Computed values

1. CdHg3S4 in I-42m, Sb substituting for Cd, 1 in 4: DFT (r2SCAN) lattice constant a 5.970 Å, unit-cell edge length c 11.94 Å, average distance from the impurity site to the 4 nearest atoms 2.663 Å, change in cell volume per atom 2.312 %
2. rhombohedral Ba2AuN in R-3m, substitutional As on the N site, on 1 of 13 sublattice sites: hybrid DFT (HSE06) lattice constant a 4.115 Å, unit-cell edge length c 23.95 Å, average distance from the impurity site to the 6 nearest atoms 3.136 Å, change in cell volume per atom 2.300 %
3. monoclinic InAl5Sb6 in Pm, substitutional Ge on the Al site (site 3 of 5), on 1 of 10 sublattice sites: DFT (PBEsol) lattice constant a 7.661 Å, unit-cell parameter b 4.408 Å, unit-cell edge length c 10.77 Å, average distance from the impurity site to the 4 nearest atoms 2.735 Å, change in cell volume per atom 0.524 %
4. orthorhombic FrRbSb3 in Fmmm: hybrid DFT (HSE06) lattice constant a 9.717 Å, unit-cell parameter b 11.25 Å, unit-cell edge length c 17.85 Å
5. rhombohedral Sr2CaP2O8 in R-3m, substitutional Ge on the P site, on 1 of 8 sublattice sites: DFT (r2SCAN) lattice constant a 5.391 Å, unit-cell edge length c 19.54 Å, average distance from the impurity site to the 4 nearest atoms 1.738 Å, change in cell volume per atom 1.734 %
6. TlSe-type InTe: DFT (r2SCAN) lattice constant a 8.590 Å, unit-cell edge length c 7.204 Å [experimental value: a = 8.438, c = 7.141 Å (single crystal, 300 K, single-crystal X-ray diffraction)]
7. tetragonal Nb3Au2 in I4/mmm, substitutional Co on the Au site, x_Co = 25%: DFT (r2SCAN) lattice constant a 3.347 Å, unit-cell edge length c 15.27 Å, average distance from the impurity site to the 14 nearest atoms 2.987 Å, change in cell volume per atom -3.276 %
8. tetragonal Mg2LaZn2 in I4/mmm: DFT (r2SCAN) lattice constant a 4.371 Å, unit-cell edge length c 12.02 Å, mass density 4.602 g/cm^3, avg. NN distance rNN 2.787 Å, separation of the closest pair of atoms 2.496 Å
9. tetragonal La10Sn4O3 in I4/mmm: DFT (r2SCAN) lattice constant a 5.010 Å, unit-cell edge length c 37.22 Å
10. La3NPSb in P21/m, Ce substituting for La (16-fold site), 1 in 12: DFT (PBEsol) lattice constant a 8.845 Å, unit-cell parameter b 4.280 Å, unit-cell edge length c 9.398 Å, ⟨dNN⟩ at the dopant site 2.052 Å, change in cell volume per atom -1.174 %
11. rhombohedral NaBa3BiO6 in R-3c, substitutional Cd on the Na site, on 1 of 4 sublattice sites: DFT (r2SCAN) lattice constant a 10.47 Å, unit-cell edge length c 12.14 Å, average distance from the impurity site to the 6 nearest atoms 2.408 Å, change in cell volume per atom 0.857 %
12. Zr2PdH2 in I4/mmm: DFT (r2SCAN) lattice constant a 3.218 Å, unit-cell edge length c 12.48 Å, mass density 7.479 g/cm^3, avg. NN distance rNN 2.253 Å, separation of the closest pair of atoms 2.094 Å
13. cubic Co8N in Fm-3m: DFT (PBEsol) lattice constant a 7.091 Å, mass density 9.044 g/cm^3, avg. NN distance rNN 1.987 Å, separation of the closest pair of atoms 1.839 Å
14. rhombohedral Zr3Ti5N8 in R-3m, substitutional C on the N site (site 3 of 4), x_C = 4.17%: DFT (r2SCAN) lattice constant a 3.098 Å, unit-cell edge length c 60.58 Å, average distance from the impurity site to the 6 nearest atoms 2.115 Å, change in cell volume per atom 0.337 %
15. cubic MgYCu2 in Fm-3m, substitutional La on the Y site, on 1 of 8 sublattice sites: DFT (r2SCAN) lattice constant a 6.647 Å, average distance from the impurity site to the 8 nearest atoms 2.956 Å, change in cell volume per atom 1.438 %
16. tetragonal Ca5Zn4Ge in P4/mmm: DFT (r2SCAN) lattice constant a 3.622 Å, unit-cell edge length c 18.39 Å, mass density 3.680 g/cm^3, avg. NN distance rNN 3.139 Å, separation of the closest pair of atoms 3.135 Å